Computed values

trigonal Hg3Mg3S4Se2 in P3m1, trigonal
functional: r2SCAN meta-GGA
V/N: 26 Å^3/atom

orthorhombic Bi2Tl2Ca in Cmcm, orthorhombic
functional: HSE06 hybrid DFT
relative energy E_rel (reference: P63/mmc structure): -71.33 meV atom⁻¹

orthorhombic SnNiPt3Co3 in Amm2, orthorhombic
functional: SevenNet-l3i5 (machine-learned potential)
lowest q = 0 optical phonon frequency ν_opt (minus sign if imaginary): 68.88 cm^-1

orthorhombic ReNb3S6Se2 in Imm2, orthorhombic
functional: r²SCAN+D3(BJ)
remark: doubtful: it includes the strain energy of another functional's geometry
enthalpy of formation: -1.1 eV per atom

NbSeTe, two-dimensional (2D) nanosheet
functional: DFT-LDA
DOS near EF (about ±0.2 eV): 1.049 states/eV per atom

orthorhombic Al2CoW2Nb in Pmma, orthorhombic
functional: r2SCAN meta-GGA
V/N: 15 Å^3/atom

IrSn2 in C2/m
functional: r2SCAN meta-GGA
DOS near EF (about ±0.2 eV): 0.398 states/eV per atom

monoclinic FeLiBr2I2 in C2, monoclinic
functional: r2SCAN meta-GGA
remark: doubtful
mh* (harmonic average over directions): 1.974 mₑ

P in Pa-3, at 1.5 GPa
functional: HSE06+D3(BJ)
computed energy band gap: 0.0 eV
expt.: P (orthorhombic black phosphorus, Cmce) at ambient pressure: band gap = 0.28 eV (powder, diffuse reflectance infrared spectroscopy)

BaCaAl4O8 in Pm, -2.25% biaxial strain in the (100) plane
functional: HSE06+BSE
EB of the lowest-lying direct exciton: 0.826 eV
optical gap (lowest bright exciton): 5.483 eV
reflectance at 589 nm: 9.491 %
index of refraction n for 589 nm light: 1.891

orthorhombic Sn6Mn5 in Immm, orthorhombic
functional: GGA-PBEsol
remark: not the ground state
volumetric mass density: 8.245 g/cm^3
mean distance to the closest neighbouring atom: 2.734 Å
a: 4.415 Å
cell length b: 7.258 Å
unit-cell parameter c: 12.41 Å
avg. 1NN shell distance (Sn site): 2.947 Å

cubic GaHf3C in Pm-3m, cubic
functional: DFT-LDA
VRH Poisson's ratio: 0.289
aggregate compressional wave velocity VP: 4.774 km/s
polycrystalline transverse sound velocity: 2.601 km/s
Debye characteristic temperature from elastic data: 337.8 K

hexagonal W3ZrHf2N6 in P-62m, hexagonal
functional: HSEsol
DOS near EF (about ±0.4 eV): 0.107 states/eV per atom

CaTiPb2O6 in P4mm, +1.5% biaxial strain in the (001) plane
functional: GGA-PBEsol
V/N: 14 Å^3/atom

hexagonal Sn2S in P6_3/mmc, hexagonal
functional: HSE06 hybrid DFT
computed energy band gap: 0.0 eV

CdI2-type tin diselenide, -0.75% isotropic strain within the (10-10) plane
functional: MS-PBEl
mh* (harmonic average over directions): 0.437 mₑ